Calculated properties

HSE06@PBE run on Sn4S5Se3 (Cm) finished: computed smallest direct gap = 1.181 eV; vs experiment: SnS1.25Se0.75 (alloy, P-3m1): optical gap 1.71 eV (300 K, piezoreflectance)
DFT-PBEsol run on LiCrNbO4 (P4322) finished: volume = 10.7 Å³ per atom